formula & symmetry & system & theory & remark & calculated VBM–CBM gap [eV] & expt. \\
\hline
sphalerite-type cadmium(II) telluride & - & +3.6% [001] uniaxial strain, lateral dimensions fixed & AM05 & - & 0.54 & unstrained CdTe (F-43m): band gap = 1.4 eV (298 K, direct) \\
YSc2InN4 & Pmm2 & biaxial ε∥ = +2.4%, (001) plane & MS2 & - & 1.03 & - \\
wurtzite gallium(III) antimonide & - & biaxial ε∥ = +2%, (10-10) plane & LDA & - & 0.00 & GaSb (P63mc): band gap = 0.84 eV (nanostructure, monochromated valence EELS onset) \\
RuCoPd2Si8 & P2/m & - & LDA & - & 0.00 & - \\
MgHgSe2 & P3m1 & -0.75% strain applied along the [1-100] axis & GW (G0W0@PBE) & - & 0.80 & - \\
CdHg2Zn3Se6 & Cm & - & PBE+D3 & - & 0.14 & - \\
Pb2HgS2Se & P3m1 & - & HSEsol & - & 0.66 & - \\
spinel sodium wolframate & - & pressure: 10 GPa & PBEsol & - & 5.14 & - \\
NaLaSn2O6 & I-42m & +2% biaxial strain in (110), no Poisson relaxation & PBE+D3 & - & 1.41 & - \\
BaSrZrTiO6 & Pmm2 & +1.5% biaxial strain in the (001) plane & HSEsol & - & 3.77 & - \\
Ga2PAs & P3m1 & - & PBE0@PBE & - & 2.30 & GaP0.5As0.5 (alloy, F-43m): band gap = 2.05 eV \\
α-PbF2 & Pnma & +0.5% biaxial strain in the (010) plane & HSE06@PBE & - & 5.53 & unstrained PbF2 (CaF2 type, Fm-3m): band gap = 5.0 eV (approximate) \\
TaNbW2 & C2/c & - & revTPSS & - & 0.00 & - \\
Mg2TiSiO6 & Cm & lattice fixed to that of Mg2SiGeO6 & PBEsol & - & 3.55 & - \\
2H-tungsten(IV) selenide & - & biaxial ε∥ = +1.2%, (0001) plane & GW (G0W0@PBE) & doubtful & 1.58 & unstrained WSe2 (P63/mmc): band gap = 1.2 eV (indirect) \\
tetragonal perovskite strontium zirconium trioxide & - & biaxial ε∥ = +1.2%, (001) plane & PBEsol & - & 3.61 & - \\